Relaxed structures from a DFT study of Co on Ge's site in GeSe2 (I-42d)

They can include metastable forms and reference structures, such as a clean host or a free molecule. Learned potentials proposed many of the starting structures, and made any amorphous part.

A periodic cell (CoGe15Se32, charge -5), relaxed in r2SCAN+rVV10 with forces of up to 0.12 eV/Å left:
48
Lattice="-11.5864 0 0 0 -11.5864 0 -5.7932 -5.7932 9.6418" pbc="T T T"
Ge -11.548 -5.727 0.201
Co -11.607 -11.756 0.562
Se -1.708 -1.738 0.742
Se -10.229 -9.818 0.891
Se -7.121 -7.225 0.93
Se -4.25 -4.44 1.014
Se -4.356 -10.241 1.183
Se -7.11 -1.536 1.327
Se -1.392 -7.081 1.528
Se -10.296 -4.223 1.523
Ge -5.877 -8.686 2.216
Ge -5.591 -3.107 2.359
Ge -11.978 -2.717 2.386
Ge -11.495 -8.69 2.459
Se -10.732 -12.345 2.683
Se -4.406 -7.275 3.443
Se -7.266 -10.172 3.494
Se -4.208 -13.13 3.585
Se -13.007 -10.126 3.664
Se -6.985 -4.441 3.656
Se -10.16 -7.337 3.894
Se -12.914 -4.2 4.029
Ge -8.647 -2.775 4.505
Ge -2.998 -8.68 4.731
Ge -8.625 -8.831 4.909
Ge -14.502 -14.412 5.09
Se -4.491 -10.162 5.806
Se -6.953 -13.135 5.881
Se -13.275 -7.124 5.947
Se -9.819 -4.451 5.961
Se -9.917 -10.449 6.098
Se -7.167 -7.461 6.168
Se -13.13 -12.834 6.282
Se -4.422 -4.188 6.353
Ge -8.369 -11.931 7.265
Ge -8.554 -5.839 7.315
Ge -14.628 -11.253 7.362
Ge -14.679 -5.869 7.431
Se -10.236 -7.323 8.275
Se -13.023 -16.036 8.446
Se -7.144 -10.239 8.439
Se -6.988 -16.265 8.625
Se -9.586 -13.375 8.582
Se -15.902 -12.887 8.562
Se -13.543 -9.711 8.637
Se -15.985 -7.198 8.84
Ge -11.464 -11.593 9.046
Ge -11.571 -5.916 9.603

A periodic cell (CoGe15Se32, charge -5, net moment 2 μB), relaxed in r2SCAN+rVV10:
48
Lattice="-11.5864 0 0 0 -11.5864 0 -5.7932 -5.7932 9.6418" pbc="T T T"
Ge -11.547 -5.777 0.199
Co -11.584 -11.818 0.553
Se -1.746 -1.764 0.762
Se -10.242 -9.83 0.941
Se -7.138 -7.2 0.968
Se -4.266 -4.408 0.973
Se -4.352 -10.201 1.198
Se -7.132 -1.508 1.311
Se -1.413 -7.084 1.544
Se -10.273 -4.266 1.492
Ge -5.883 -8.664 2.236
Ge -5.604 -3.084 2.327
Ge -11.98 -2.796 2.34
Ge -11.506 -8.674 2.487
Se -10.748 -12.421 2.684
Se -4.401 -7.273 3.486
Se -4.226 -13.114 3.582
Se -7.246 -10.131 3.552
Se -7.015 -4.392 3.635
Se -13.012 -10.12 3.681
Se -10.146 -7.325 3.903
Se -12.947 -4.216 4.008
Ge -8.666 -2.736 4.497
Ge -2.985 -8.68 4.765
Ge -8.633 -8.812 4.958
Ge -14.509 -14.397 5.066
Se -6.952 -13.111 5.828
Se -4.462 -10.182 5.839
Se -13.182 -7.162 5.927
Se -9.828 -4.431 5.924
Se -9.943 -10.435 6.123
Se -7.173 -7.431 6.21
Se -13.105 -12.877 6.287
Se -4.396 -4.236 6.276
Ge -8.368 -11.941 7.256
Ge -8.557 -5.78 7.332
Ge -14.607 -11.304 7.383
Ge -14.601 -5.861 7.36
Se -10.246 -7.259 8.276
Se -7.117 -10.269 8.436
Se -13.042 -16.001 8.463
Se -9.517 -13.388 8.601
Se -15.899 -12.942 8.563
Se -15.988 -7.177 8.623
Se -7.115 -16.194 8.741
Se -13.501 -9.799 8.682
Ge -11.474 -11.61 9.028
Ge -11.58 -5.868 9.623

A periodic cell (CoGe15Se32, charge -4, net moment 1 μB), relaxed in r2SCAN+rVV10 with forces of up to 0.11 eV/Å left:
48
Lattice="-11.5864 0 0 0 -11.5864 0 -5.7932 -5.7932 9.6418" pbc="T T T"
Ge -11.57 -5.779 0.127
Co -11.611 -11.725 0.546
Se -1.74 -1.724 0.749
Se -10.214 -9.821 0.875
Se -4.295 -10.216 1.168
Se -7.179 -7.272 1.151
Se -4.265 -4.349 1.186
Se -7.191 -1.495 1.278
Se -1.468 -7.144 1.363
Se -10.259 -4.295 1.381
Ge -5.771 -8.774 2.345
Ge -11.913 -2.722 2.263
Ge -11.503 -8.664 2.384
Ge -5.735 -2.965 2.468
Se -10.642 -12.397 2.626
Se -7.269 -10.172 3.541
Se -12.946 -10.152 3.624
Se -4.374 -7.31 3.576
Se -4.284 -13.087 3.654
Se -7.093 -4.359 3.722
Se -10.147 -7.258 3.775
Se -12.915 -4.238 3.866
Ge -8.79 -14.312 4.619
Ge -14.429 -8.693 4.771
Ge -8.642 -8.724 4.855
Ge -14.511 -14.513 4.977
Se -13.077 -7.171 5.939
Se -9.999 -10.337 5.979
Se -4.32 -10.093 6.011
Se -9.955 -4.436 6.009
Se -13.068 -12.987 6.132
Se -7.198 -7.386 6.139
Se -7.112 -13.247 6.157
Se -4.363 -4.318 6.228
Ge -8.489 -11.728 7.207
Ge -14.493 -11.489 7.299
Ge -8.58 -5.771 7.326
Ge -14.581 -5.935 7.375
Se -10.231 -7.291 8.3
Se -13.014 -16.023 8.436
Se -10.086 -13.037 8.43
Se -7.199 -10.197 8.461
Se -12.975 -10.09 8.491
Se -7.093 -16.192 8.641
Se -15.819 -12.97 8.582
Se -15.951 -7.213 8.641
Ge -11.509 -11.581 9.636
Ge -11.569 -5.881 9.614

A periodic cell (CoGe15Se32, charge -4, net moment 3 μB), relaxed in r2SCAN+rVV10 with forces of up to 0.12 eV/Å left:
48
Lattice="-11.5864 0 0 0 -11.5864 0 -5.7932 -5.7932 9.6418" pbc="T T T"
Ge -11.545 -5.789 0.09
Ge -5.706 -5.788 0.077
Co -11.591 -11.862 0.464
Se -1.887 -1.854 0.8
Se -10.113 -9.805 0.931
Se -4.168 -4.203 1.044
Se -7.237 -7.342 1.126
Se -4.341 -10.216 1.232
Se -1.404 -7.172 1.342
Se -7.17 -1.487 1.312
Se -10.298 -4.275 1.377
Ge -11.975 -2.755 2.287
Ge -5.812 -8.752 2.387
Ge -11.464 -8.686 2.389
Ge -5.646 -2.954 2.438
Se -10.728 -12.419 2.673
Se -12.978 -10.143 3.593
Se -7.264 -10.14 3.649
Se -4.373 -7.273 3.568
Se -4.266 -13.066 3.701
Se -6.973 -4.422 3.651
Se -10.196 -7.247 3.829
Se -12.928 -4.303 3.886
Ge -8.718 -2.777 4.474
Ge -14.427 -8.664 4.756
Ge -8.684 -8.699 4.917
Ge -14.486 -14.518 4.978
Se -9.931 -4.399 5.927
Se -10.053 -10.309 6.023
Se -4.285 -10.107 5.993
Se -13.076 -7.151 5.954
Se -7.149 -13.213 6.06
Se -13.033 -13.018 6.138
Se -7.235 -7.349 6.198
Se -4.372 -4.293 6.241
Ge -8.558 -11.772 7.192
Ge -14.441 -11.491 7.293
Ge -8.584 -5.685 7.345
Ge -14.582 -5.895 7.36
Se -10.247 -7.206 8.272
Se -13.037 -16.004 8.443
Se -7.189 -10.26 8.394
Se -10.111 -13.074 8.468
Se -15.801 -12.975 8.54
Se -12.979 -10.094 8.527
Se -15.901 -7.281 8.621
Se -7.111 -16.115 8.684
Ge -11.592 -5.852 9.638

A periodic cell (CoGe15Se32, charge -3, net moment 4 μB), relaxed in r2SCAN+rVV10 with forces of up to 0.13 eV/Å left:
48
Lattice="-11.5864 0 0 0 -11.5864 0 -5.7932 -5.7932 9.6418" pbc="T T T"
Ge -5.808 -11.558 0.036
Ge -11.62 -5.799 0.114
Se -10.168 -10.109 1.114
Se -4.381 -4.323 1.118
Se -1.453 -1.439 1.121
Se -7.21 -7.234 1.171
Se -7.247 -1.431 1.246
Se -4.369 -10.132 1.279
Se -1.449 -7.23 1.342
Se -10.193 -4.338 1.299
Ge -11.539 -8.784 2.399
Ge -5.828 -2.934 2.409
Ge -11.687 -2.794 2.379
Ge -5.77 -8.626 2.462
Se -4.367 -13.094 3.602
Se -10.146 -13.034 3.604
Se -7.26 -10.071 3.614
Se -10.176 -7.251 3.641
Se -13.052 -10.096 3.666
Se -4.333 -7.23 3.675
Se -13.024 -4.307 3.655
Se -7.261 -4.308 3.662
Ge -8.696 -8.629 4.845
Ge -8.747 -14.458 4.924
Ge -2.934 -2.935 4.851
Ge -14.468 -8.676 5.017
Se -12.902 -7.003 5.921
Se -10.266 -4.46 5.936
Se -7.17 -12.887 5.952
Se -4.532 -10.332 5.959
Se -13.127 -13.036 6.072
Se -10.097 -10.121 6.057
Se -7.29 -7.24 6.123
Se -4.336 -4.329 6.125
Ge -14.636 -11.608 7.241
Ge -8.621 -11.557 7.237
Ge -14.439 -5.832 7.274
Ge -8.734 -5.689 7.272
Se -7.289 -15.91 8.422
Se -10.122 -13.01 8.392
Se -13.103 -10.15 8.373
Se -15.861 -7.227 8.415
Se -13.065 -15.906 8.532
Se -10.136 -7.193 8.507
Se -15.94 -13.051 8.599
Se -7.282 -10.133 8.57
Ge -11.61 -11.571 9.567
Co -5.798 -5.789 9.562

A periodic cell (CoGe15Se32, charge -4, net moment 1 μB), relaxed in r2SCAN+rVV10 with forces of up to 0.15 eV/Å left:
48
Lattice="-11.5864 0 0 0 -11.5864 0 -5.7932 -5.7932 9.6418" pbc="T T T"
Ge -5.809 -5.85 0.088
Se -10.154 -10.101 1.067
Se -10.229 -4.357 1.083
Se -7.139 -1.44 1.087
Se -1.452 -1.405 1.066
Se -4.423 -10.155 1.181
Se -1.383 -7.197 1.207
Se -4.335 -4.367 1.229
Se -7.266 -7.253 1.321
Ge -11.765 -2.917 2.264
Ge -11.404 -8.64 2.357
Ge -5.7 -2.801 2.396
Ge -5.935 -8.839 2.511
Se -10.134 -13.107 3.361
Se -13.007 -10.091 3.454
Se -4.348 -7.353 3.517
Se -7.213 -4.256 3.491
Se -4.277 -13.068 3.71
Se -13.022 -4.317 3.714
Se -10.128 -7.261 3.762
Se -7.332 -10.088 3.865
Ge -14.417 -8.711 4.744
Ge -8.746 -2.881 4.7
Ge -14.467 -14.53 5.074
Ge -8.728 -8.597 5.351
Se -12.865 -12.832 5.948
Se -10.479 -10.558 5.916
Se -7.375 -13.075 6.027
Se -4.252 -10.125 6.017
Se -13.08 -7.219 5.973
Se -6.886 -6.762 6.005
Se -4.505 -4.573 6
Se -10.065 -4.359 5.95
Ge -8.927 -11.689 7.205
Ge -14.378 -11.556 7.221
Ge -14.609 -5.918 7.308
Ge -8.436 -5.57 7.271
Se -12.993 -15.961 8.24
Se -10.049 -7.158 8.186
Se -15.916 -13.039 8.285
Se -7.327 -10.223 8.264
Se -13.09 -10.148 8.628
Se -10.1 -13.145 8.687
Se -7.426 -15.802 8.838
Se -15.745 -7.248 8.806
Ge -5.826 -11.607 9.508
Ge -11.526 -5.791 9.469
Co -5.799 -5.758 9.564

A periodic cell (CoGe31Se64, charge -1, net moment 4 μB), relaxed in r2SCAN+rVV10:
96
Lattice="0 -11.5864 -9.6418 -11.5864 0 -9.6418 11.5864 0 -9.6418" pbc="T T T"
Se -1.451 -10.113 -25.327
Ge -2.882 -8.688 -24.109
Se -4.332 -10.12 -22.89
Se 1.467 -10.134 -22.901
Se -1.46 -7.227 -22.895
Ge -2.899 -11.583 -21.698
Se -7.247 -10.159 -20.514
Se 4.339 -10.152 -20.484
Se -1.449 -10.148 -20.489
Se -4.346 -7.224 -20.492
Se 1.44 -7.22 -20.499
Se -1.45 -4.338 -20.483
Ge -5.809 -11.579 -19.295
Ge 0.006 -5.776 -19.282
Se -10.182 -10.168 -18.104
Se -4.368 -10.141 -18.078
Se 1.436 -10.135 -18.083
Se 7.246 -10.137 -18.092
Se -7.236 -7.243 -18.087
Se -1.43 -7.241 -18.088
Se 4.365 -7.241 -18.08
Se -4.351 -4.335 -18.092
Se 1.423 -4.336 -18.063
Se -1.407 -1.411 -18.102
Ge -11.531 -8.71 -16.893
Ge -5.802 -8.687 -16.873
Ge 0.003 -8.685 -16.872
Ge 5.808 -8.692 -16.88
Ge -5.785 -2.894 -16.873
Ge -0.057 -2.873 -16.897
Se -7.248 -10.12 -15.664
Se -1.451 -10.117 -15.673
Se 4.357 -10.127 -15.679
Se -4.341 -7.248 -15.689
Se 1.463 -7.25 -15.68
Se 7.241 -7.248 -15.662
Se -7.248 -4.332 -15.69
Se 4.342 -4.335 -15.668
Se -4.342 -1.461 -15.661
Se 1.448 -1.47 -15.686
Se -10.169 -7.227 -15.618
Se -1.423 -4.356 -15.626
Ge -8.695 -8.671 -14.471
Ge -2.914 -8.691 -14.462
Ge 2.9 -8.7 -14.466
Ge -8.672 -2.888 -14.459
Ge -2.89 -2.911 -14.472
Ge 2.88 -2.896 -14.469
Se -4.357 -10.16 -13.31
Se -1.467 -7.242 -13.268
Se 4.336 -7.236 -13.269
Se 1.457 -4.352 -13.252
Se -10.119 -4.337 -13.264
Se 7.249 -4.343 -13.265
Se 4.33 -1.461 -13.254
Se -7.23 -1.417 -13.309
Se -1.467 -1.447 -13.261
Se 1.476 -10.128 -13.244
Se -7.253 -7.244 -13.243
Se -4.333 -4.334 -13.24
Ge -8.688 -5.784 -12.053
Ge -2.898 -5.798 -12.053
Ge 2.899 -0.001 -12.056
Ge -2.876 -11.527 -12.038
Ge 2.893 -5.804 -12.049
Ge 8.69 -5.779 -12.048
Ge -8.711 -0.052 -12.036
Se -1.444 -4.364 -10.852
Se 7.245 -1.422 -10.877
Se -1.417 -10.176 -10.832
Se -4.338 -7.235 -10.84
Se 1.446 -7.244 -10.843
Se 4.339 -4.359 -10.846
Se -7.25 -4.347 -10.837
Se -10.174 -1.401 -10.832
Se -4.343 -1.43 -10.843
Se 1.447 -1.437 -10.849
Ge -5.793 -5.791 -9.65
Ge 5.809 -0.003 -9.655
Co -0.002 -11.582 -9.648
Ge -0.005 -5.807 -9.636
Ge 5.793 -5.791 -9.639
Ge 0.001 0.001 -9.644
Se -1.424 -7.243 -8.414
Se -4.364 -4.339 -8.44
Se 1.43 -4.34 -8.446
Se -7.248 -1.443 -8.447
Se -1.436 -1.445 -8.438
Se 4.368 -1.437 -8.433
Ge -5.809 -2.892 -7.239
Ge -0.003 -2.899 -7.229
Se -1.466 -4.332 -6.039
Se -4.36 -1.457 -6.034
Se 1.448 -1.464 -6.026
Ge -2.899 -2.881 -4.822
Se -1.475 -1.449 -3.606

A periodic cell (CoGe31Se64, charge +1), relaxed in r2SCAN+rVV10:
96
Lattice="0 -11.5864 -9.6418 -11.5864 0 -9.6418 11.5864 0 -9.6418" pbc="T T T"
Se -1.464 -10.141 -25.288
Ge -2.904 -8.68 -24.085
Ge 2.887 -8.701 -24.111
Se -4.343 -10.142 -22.899
Se 1.451 -10.129 -22.887
Se -1.457 -7.231 -22.892
Ge -2.898 -11.585 -21.696
Se -1.453 -10.151 -20.488
Se 4.364 -10.154 -20.504
Se -4.339 -7.217 -20.488
Se 1.452 -7.222 -20.483
Se -1.436 -4.341 -20.497
Se -7.308 -10.136 -20.449
Ge -5.808 -11.578 -19.291
Ge 0 -11.584 -19.283
Ge 0.01 -5.775 -19.286
Se -10.247 -10.251 -18.162
Se -1.343 -1.334 -18.162
Se -4.361 -10.131 -18.1
Se 1.439 -10.131 -18.084
Se 7.247 -10.15 -18.081
Se -7.234 -7.235 -18.074
Se -1.429 -7.21 -18.073
Se 4.363 -7.245 -18.084
Se -4.35 -4.342 -18.079
Se 1.459 -4.277 -18.132
Ge -5.802 -8.699 -16.882
Ge -0.001 -8.685 -16.883
Ge 5.809 -8.684 -16.881
Ge 11.558 -8.724 -16.882
Ge 0.029 -2.86 -16.885
Ge 5.775 -2.899 -16.882
Se -7.272 -10.146 -15.697
Se -1.459 -10.125 -15.688
Se 4.347 -10.12 -15.688
Se -10.142 -7.283 -15.715
Se 1.434 -7.241 -15.67
Se 7.247 -7.246 -15.665
Se -1.447 -4.301 -15.72
Se 4.336 -4.336 -15.669
Se -4.316 -1.439 -15.694
Se -4.368 -7.268 -15.648
Se -7.224 -4.313 -15.648
Se 1.461 -1.445 -15.644
Ge -2.887 -8.691 -14.461
Ge 2.904 -8.675 -14.486
Ge -2.886 -2.882 -14.469
Ge 2.905 -2.901 -14.442
Se 1.444 -10.12 -13.289
Se -7.265 -7.222 -13.296
Se 4.343 -7.244 -13.265
Se -4.319 -4.358 -13.29
Se 7.239 -4.333 -13.26
Se 4.344 -1.437 -13.258
Se -4.314 -10.122 -13.211
Se -1.436 -7.262 -13.242
Se -10.149 -4.314 -13.236
Se 1.459 -4.347 -13.244
Se -7.275 -1.454 -13.211
Se -1.449 -1.452 -13.246
Ge 2.864 -11.561 -12.06
Ge -8.698 -5.788 -12.06
Ge -2.889 -5.796 -12.056
Ge 2.9 -5.807 -12.053
Ge 8.684 -5.776 -12.057
Ge 2.896 0 -12.053
Se -4.35 -7.222 -10.858
Se 1.431 -7.24 -10.851
Se -7.242 -4.358 -10.859
Se -4.371 -1.425 -10.864
Se -1.342 -10.24 -10.774
Se -1.457 -4.361 -10.834
Se 4.333 -4.363 -10.841
Se 1.449 -1.434 -10.847
Se 7.303 -1.44 -10.807
Se -10.255 -1.337 -10.778
Co -0.005 -11.583 -9.651
Ge -5.793 -5.788 -9.643
Ge -0.009 -5.803 -9.637
Ge 5.793 -5.79 -9.64
Ge 5.803 -0.001 -9.647
Se -1.456 -7.303 -8.485
Se 4.361 -1.448 -8.451
Se 1.432 -4.366 -8.428
Se -4.36 -4.332 -8.445
Se -7.249 -1.431 -8.438
Se -1.439 -1.446 -8.438
Ge -0.001 -2.896 -7.239
Ge 5.801 -2.885 -7.238
Se -1.442 -4.337 -6.029
Se -4.354 -1.461 -6.043
Se 1.455 -1.454 -6.043
Ge -2.908 -2.903 -4.841
Ge 2.886 -2.887 -4.818
Se -1.449 -1.454 -3.65
Ge -2.868 -0.017 -2.418

A periodic cell (CoGe31Se64, charge -3, net moment 4 μB), relaxed in r2SCAN+rVV10:
96
Lattice="0 -11.5864 -9.6418 -11.5864 0 -9.6418 11.5864 0 -9.6418" pbc="T T T"
Co 0.01 -11.571 -28.888
Se -1.451 -10.11 -25.389
Ge -2.851 -8.723 -24.112
Ge 2.895 -8.654 -23.834
Se 1.267 -10.401 -22.964
Se -4.309 -10.122 -22.859
Se -1.448 -7.253 -22.883
Ge -2.889 -5.81 -21.678
Se 1.516 -7.212 -20.573
Se -7.192 -10.173 -20.52
Se 4.246 -10.144 -20.541
Se -4.358 -7.232 -20.468
Se -1.433 -4.378 -20.479
Se -1.485 -10.177 -20.397
Ge -5.777 -11.576 -19.264
Ge 5.754 -11.543 -19.344
Ge 0.063 -5.815 -19.315
Ge -5.807 -5.799 -19.247
Se 1.428 -10.152 -18.051
Se -10.13 -10.096 -18.1
Se -4.359 -10.116 -18.06
Se 7.207 -10.119 -18.116
Se -1.402 -7.259 -18.117
Se -4.349 -4.31 -18.112
Se -1.449 -1.494 -18.145
Se -7.246 -7.239 -18.046
Se 4.372 -7.213 -18.043
Se 1.413 -4.392 -18.025
Ge -11.44 -8.681 -16.854
Ge 0.003 -8.687 -16.854
Ge 5.791 -8.694 -16.86
Ge -0.114 -2.9 -16.924
Ge -5.839 -8.718 -16.816
Ge 5.802 -2.866 -16.82
Se 1.47 -7.263 -15.66
Se -4.322 -7.242 -15.726
Se -7.232 -4.301 -15.72
Se 1.43 -1.502 -15.743
Se -7.261 -10.083 -15.577
Se -1.446 -10.1 -15.63
Se 4.348 -10.132 -15.649
Se 7.23 -7.278 -15.618
Se -1.424 -4.372 -15.572
Se 4.347 -4.317 -15.643
Se -4.32 -1.468 -15.645
Se -10.167 -7.234 -15.495
Ge 2.841 -2.894 -14.472
Ge -2.931 -8.669 -14.445
Ge 2.88 -8.724 -14.42
Ge -8.633 -2.866 -14.442
Ge -2.89 -2.925 -14.414
Ge 8.714 -2.848 -14.386
Se -4.364 -10.158 -13.324
Se -7.043 -6.955 -13.277
Se 1.428 -4.367 -13.254
Se -7.199 -1.368 -13.335
Se -1.427 -1.407 -13.276
Se 1.473 -10.137 -13.174
Se -1.485 -7.231 -13.237
Se 4.314 -7.229 -13.249
Se -4.384 -4.371 -13.226
Se -10.056 -4.284 -13.206
Se 7.266 -4.35 -13.238
Se 4.266 -1.508 -13.191
Ge 2.767 -0.047 -12.051
Ge -2.862 -11.458 -11.991
Ge -2.914 -5.785 -12.021
Ge 2.87 -5.793 -12.03
Ge -8.561 -5.714 -12.034
Ge -8.702 -0.087 -11.983
Ge -2.881 -0.015 -12.034
Se -1.429 -4.347 -10.854
Se 7.191 -1.371 -10.917
Se -1.473 -10.123 -10.756
Se 1.445 -7.232 -10.804
Se 4.346 -4.364 -10.839
Se -4.331 -1.451 -10.825
Se -10.088 -1.429 -10.754
Se -4.289 -7.207 -10.727
Se -7.27 -4.265 -10.665
Se 1.458 -1.503 -10.698
Ge -0.025 -5.802 -9.599
Ge -5.774 -5.748 -9.594
Ge -0.018 -0.035 -9.585
Se -1.408 -7.226 -8.357
Se 1.426 -4.345 -8.408
Se -7.217 -1.42 -8.391
Se 4.361 -1.407 -8.441
Se -4.335 -4.335 -8.344
Se -1.451 -1.456 -8.343
Ge 0.007 -2.911 -7.168
Ge 5.815 -2.855 -7.247
Se 1.462 -1.458 -6.002
Se -1.449 -4.322 -5.949
Se -4.36 -1.436 -5.939
Se -1.456 -1.428 -3.519

A periodic cell (CoGe31Se64, charge -2, net moment 3 μB), relaxed in r2SCAN+rVV10:
96
Lattice="0 -11.5864 -9.6418 -11.5864 0 -9.6418 11.5864 0 -9.6418" pbc="T T T"
Se -1.436 -10.127 -25.371
Ge -2.857 -8.711 -24.142
Se -4.317 -10.114 -22.894
Se 1.466 -10.132 -22.908
Se -1.463 -7.237 -22.91
Ge 2.9 -11.58 -21.705
Ge -2.888 -5.787 -21.695
Se -7.209 -10.171 -20.559
Se -1.447 -10.153 -20.492
Se 4.328 -10.156 -20.464
Se -4.355 -7.224 -20.503
Se 1.438 -7.216 -20.495
Se -1.465 -4.341 -20.472
Ge -5.811 -11.576 -19.295
Ge 0.003 -11.585 -19.282
Ge -5.793 -5.791 -19.279
Ge 0.006 -5.77 -19.272
Se -10.131 -10.105 -18.14
Se -4.365 -10.141 -18.076
Se 1.437 -10.136 -18.076
Se 7.25 -10.127 -18.097
Se -7.239 -7.259 -18.106
Se -1.432 -7.256 -18.103
Se 4.361 -7.231 -18.065
Se -4.348 -4.319 -18.111
Se -1.454 -1.476 -18.14
Se 1.412 -4.373 -18.011
Ge -11.484 -8.722 -16.919
Ge -5.797 -8.684 -16.876
Ge -0.003 -8.686 -16.867
Ge 5.8 -8.703 -16.877
Ge -0.102 -2.863 -16.92
Se -7.242 -10.1 -15.652
Se -1.45 -10.116 -15.661
Se 4.35 -10.125 -15.659
Se 1.47 -7.269 -15.671
Se 7.23 -7.264 -15.651
Se -4.335 -7.235 -15.703
Se -7.254 -4.346 -15.707
Se 4.354 -4.322 -15.654
Se 1.433 -1.458 -15.723
Se -10.189 -7.218 -15.578
Se -1.4 -4.365 -15.581
Se -4.347 -1.481 -15.649
Ge -8.694 -8.653 -14.462
Ge -2.929 -8.692 -14.463
Ge -8.656 -2.888 -14.461
Ge -2.891 -2.928 -14.463
Ge 2.859 -2.875 -14.499
Ge 2.879 -8.726 -14.427
Se -4.366 -10.185 -13.349
Se -1.481 -7.238 -13.277
Se 4.326 -7.223 -13.282
Se 7.259 -4.357 -13.28
Se -10.106 -4.34 -13.273
Se 1.461 -4.345 -13.266
Se 4.319 -1.467 -13.259
Se -7.221 -1.394 -13.348
Se -1.466 -1.447 -13.269
Se 1.459 -10.144 -13.2
Se -7.237 -7.248 -13.221
Se -4.35 -4.328 -13.217
Ge -8.688 -5.786 -12.05
Ge -2.899 -5.796 -12.051
Ge 2.887 -5.795 -12.052
Ge -2.898 -0.004 -12.059
Ge -2.863 -11.485 -12.012
Ge -8.722 -0.097 -12.007
Se -1.441 -4.364 -10.851
Se 4.353 -4.358 -10.858
Se 1.447 -1.431 -10.856
Se 7.208 -1.41 -10.924
Se -1.479 -10.133 -10.791
Se -4.321 -7.237 -10.819
Se 1.459 -7.241 -10.835
Se -7.269 -4.348 -10.811
Se -10.11 -1.448 -10.79
Se -4.327 -1.43 -10.822
Ge 5.817 -0.005 -9.653
Co 0 -11.582 -9.641
Ge -5.793 -5.793 -9.647
Ge -0.006 -5.811 -9.631
Se 1.432 -4.323 -8.465
Se -7.245 -1.452 -8.451
Se -1.411 -7.207 -8.367
Se -4.362 -4.351 -8.427
Se -1.434 -1.443 -8.43
Se 4.366 -1.436 -8.433
Ge -5.8 -2.883 -7.235
Ge 0.006 -2.897 -7.224
Ge 5.798 -2.897 -7.235
Se -1.471 -4.314 -6.034
Se -4.351 -1.461 -6.015
Se 1.449 -1.464 -6.015
Ge -2.877 -2.858 -4.785
Se -1.456 -1.436 -3.562

A periodic cell (CoGe31Se64, net moment 3 μB), relaxed in r2SCAN+rVV10:
96
Lattice="0 -11.5864 -9.6418 -11.5864 0 -9.6418 11.5864 0 -9.6418" pbc="T T T"
Se -1.436 -10.132 -25.367
Se -4.311 -10.137 -22.921
Se 1.444 -10.14 -22.918
Se -1.46 -7.237 -22.914
Ge 2.884 -11.583 -21.708
Ge 8.685 -11.564 -21.65
Se -7.22 -10.136 -20.499
Se -1.451 -10.149 -20.494
Se 4.333 -10.149 -20.501
Se -4.355 -7.231 -20.505
Se 1.445 -7.246 -20.515
Se -1.439 -4.359 -20.513
Ge -5.778 -11.573 -19.291
Ge 0.005 -5.806 -19.308
Se -10.196 -10.145 -18.232
Se -1.397 -1.438 -18.229
Se 7.221 -10.153 -18.087
Se -4.347 -10.13 -18.077
Se 1.434 -10.135 -18.088
Se -7.235 -7.232 -18.086
Se -1.436 -7.239 -18.089
Se 4.358 -7.237 -18.082
Se 1.439 -4.361 -18.104
Se -4.362 -4.336 -18.096
Ge -0.023 -2.888 -16.951
Ge -5.803 -8.69 -16.884
Ge -0.005 -8.691 -16.88
Ge 5.793 -8.689 -16.879
Se -7.278 -10.129 -15.706
Se -1.449 -10.129 -15.671
Se 4.344 -10.13 -15.677
Se -10.163 -7.25 -15.687
Se -4.357 -7.259 -15.668
Se 1.443 -7.265 -15.662
Se 7.246 -7.258 -15.673
Se -7.24 -4.319 -15.67
Se -1.434 -4.333 -15.689
Se 4.329 -4.326 -15.682
Se -4.32 -1.45 -15.698
Se 1.415 -1.452 -15.714
Ge -8.715 -8.686 -14.488
Ge -2.907 -8.701 -14.465
Ge 2.888 -8.71 -14.458
Ge 8.716 -8.7 -14.494
Ge -2.883 -2.898 -14.488
Ge 2.86 -2.886 -14.498
Se -4.344 -10.145 -13.263
Se -1.463 -7.259 -13.252
Se -7.271 -7.231 -13.291
Se 4.323 -7.239 -13.274
Se -4.324 -4.345 -13.278
Se 1.449 -4.343 -13.27
Se 7.254 -4.336 -13.271
Se -7.249 -1.433 -13.261
Se -1.454 -1.446 -13.276
Se 4.305 -1.445 -13.291
Se 1.461 -10.153 -13.231
Se -10.132 -4.313 -13.244
Ge -8.698 -5.791 -12.061
Ge -2.897 -5.792 -12.056
Ge 2.894 -5.786 -12.064
Ge 8.68 -5.794 -12.066
Ge -2.889 -0.004 -12.061
Ge -8.692 -0.015 -12.004
Se -4.352 -7.232 -10.863
Se 1.428 -7.225 -10.871
Se -7.248 -4.356 -10.855
Se -1.457 -4.338 -10.863
Se 4.34 -4.348 -10.859
Se -4.346 -1.435 -10.86
Se 1.444 -1.439 -10.859
Se 7.211 -1.443 -10.865
Se -1.45 -10.186 -10.735
Se -10.149 -1.392 -10.737
Co -0.006 -11.582 -9.669
Ge -5.796 -5.793 -9.655
Ge -0.012 -5.779 -9.662
Ge 5.789 -5.789 -9.655
Ge 0 0 -9.65
Ge 5.773 -0.007 -9.652
Se -1.447 -7.223 -8.455
Se -4.364 -4.344 -8.445
Se 1.428 -4.344 -8.444
Se -7.228 -1.426 -8.442
Se -1.435 -1.445 -8.44
Se 4.34 -1.445 -8.434
Ge 0.015 -8.699 -7.307
Ge -5.799 -2.895 -7.238
Ge 0 -2.892 -7.231
Ge 5.794 -2.886 -7.241
Se -1.453 -4.319 -6.021
Se -4.356 -1.451 -6.032
Se 1.441 -1.449 -6.024
Ge -2.896 -2.871 -4.818
Ge 2.901 -2.877 -4.819
Se -1.468 -1.427 -3.596
